{"compound": "Ba8Sr6Ir", "space_group": "#148", "method": "r2SCAN", "cell parameter a [Å]": 11.79, "c [Å]": 21.86}
{"compound": "AsSe2", "space_group": "#5", "method": "HSE06+D3", "cell parameter a [Å]": 15.21, "length of lattice vector b [Å]": 4.244, "c [Å]": 12.18, "density [g cm⁻³]": 4.677, "mean NN distance [Å]": 2.366, "cell angle beta (conventional cell) [degrees]": 122.8}
{"compound": "Na2NiFeF7", "space_group": "Imma", "method": "r2SCAN", "remark": "not the ground state", "cell parameter a [Å]": 7.188, "length of lattice vector b [Å]": 10.25, "c [Å]": 7.438, "expt.": "a = 7.234 Å (on the paper's own axes)"}
{"compound": "Sb4S3Te3", "space_group": "P1", "system": "Ge substituting for Sb (next to 2 S), 1 in 12", "method": "PBEsol", "cell parameter a [Å]": 7.123, "length of lattice vector b [Å]": 7.207, "c [Å]": 8.200, "average distance from the dopant site to its 2 nearest neighbors [Å]": 2.340, "relative change in mean atomic volume [%]": -2.232}
{"compound": "W2Se3Te", "space_group": "Pmm2", "system": "Cl substituting for Te, 1 in 4", "method": "r2SCAN+rVV10", "cell parameter a [Å]": 3.323, "length of lattice vector b [Å]": 13.43, "c [Å]": 5.783, "average distance from the dopant site to its 3 nearest neighbors [Å]": 2.494, "relative change in mean atomic volume [%]": -2.197}
{"compound": "TaNb2C2", "space_group": "#166", "method": "r2SCAN", "cell parameter a [Å]": 3.152, "c [Å]": 22.46}
{"compound": "CoNi2", "space_group": "#139", "system": "Fe(Co) center, 1/9 substitution", "method": "PBEsol", "cell parameter a [Å]": 2.442, "c [Å]": 10.46, "average distance from the dopant site to its 12 nearest neighbors [Å]": 2.446, "relative change in mean atomic volume [%]": 0.278}
{"compound": "NbTe5", "space_group": "#63", "method": "r2SCAN+D3(BJ)", "cell parameter a [Å]": 3.809, "length of lattice vector b [Å]": 14.40, "c [Å]": 13.88}